Computed values

According to HSE06, monoclinic iodine pentoxide in #14 has a theoretical Eg of 4.03 eV.

At the r2SCAN+rVV10 level, monoclinic Bi2PO4Cl3(001) surface in #11 shows a surface energy of 0.15 J/m².

According to RPBE, tetragonal Sn3Cu10Pd5(001) surface in #107 has a DFT (RPBE) adsorption energy for H* of 0.42 eV.

At the HSE06 level, rhombohedral NbCrMg2O6 in #146 shows a theoretical minimum direct band gap of 4.12 eV.

At the r2SCAN+rVV10 level, VP4 in C2/c shows a volume per atom of 16.4 Å³/atom.

According to HSE06, Cs2ThO3 in P63/mcm has a theoretical Eg of 4.88 eV.

At the HSE06 level, tetragonal Cs2GeXeF6 in #139 shows a theoretical minimum direct band gap of 7.82 eV.

According to r2SCAN+rVV10, monoclinic Bi2Ni3S2 in #12 has a volume per atom of 18.0 Å³/atom. Experimentally, it has a volume of 18.28 Å³/atom (diffraction).

At the r2SCAN level, tetragonal CoMnThP2 in #139 shows a total magnetic moment per atom of 0.00 μB per atom.

At the r2SCAN level, orthorhombic UB2N4 in #21 shows a total magnetic moment per atom of 0.00 μB per atom.

According to r2SCAN+rVV10, tetragonal thallium iodide in #88 has a total magnetic moment per atom of 0.00 μB per atom.

According to r2SCAN, monoclinic NbNaSi2O6 in #15 has a D_calc of 4.04 g/cm³, an energy relative to the most stable decomposition products of 46 meV per atom and a cohesive energy of 6.14 eV per atom.

At the PBE level, LiMnF3 in R3c shows a formation energy per atom of -2.56 eV per atom.

According to r2SCAN, tetragonal Pd2RhCe in #123 has a bulk modulus of 156 GPa.

At the PBE level, cubic SnGaV6 in #210 shows a D_calc of 7.05 g/cm³, an energy relative to the most stable decomposition products of 1 meV per atom, a cohesive energy of 4.89 eV per atom and a DOS at the Fermi level of 1.82 per eV per atom.

According to PBE, monoclinic IrNb4B4 in #12 (no spin) has a formation energy per atom of -0.74 eV per atom.

According to r2SCAN, Sr2Cu3Au in P6/mmm has a bulk modulus of 55 GPa.

At the r2SCAN+rVV10 level, monoclinic ThCI3 in #12 shows a volume per atom of 34.3 Å³/atom.

According to PBE, antiperovskite Mn3PtN in Pm-3m has a D_calc of 10.37 g/cm³, an energy relative to the most stable decomposition products of -37 meV per atom, a cohesive energy of 4.90 eV per atom and a DOS at the Fermi level of 0.62 per eV per atom.

At the r2SCAN fit to orders, Monte Carlo level, tetragonal VSrHO2 in #123 shows a Néel temperature from energy mapping of 427 K. Experimentally, VSrHO2 (P4/mmm) has a Néel temperature of 378 K.

At the r2SCAN level, monoclinic SnSrK2I6 in #10 shows a total magnetic moment per atom of 0.00 μB per atom.

According to PBE, tetragonal Yb5As2Te in #140 has a D_calc of 8.78 g/cm³, a cohesive energy of 3.16 eV per atom and a DOS at the Fermi level of 0.43 per eV per atom.

At the PBE level, Na4MgMn3As4 in P-42m shows a formation energy per atom of -0.43 eV per atom.

According to HSEsol, trigonal cesium hafnium chloride in #164 has a theoretical minimum direct band gap of 5.54 eV, a D_calc of 4.00 g/cm³ and an energy relative to the most stable decomposition products of 13 meV per atom. In the lab, Cs2HfCl6 (Fm-3m) shows an optical gap of 5.6 eV (powder, photoluminescence excitation maximum of the intrinsic 375 nm emission) and a density of 3.9 g/cm³ (single crystal).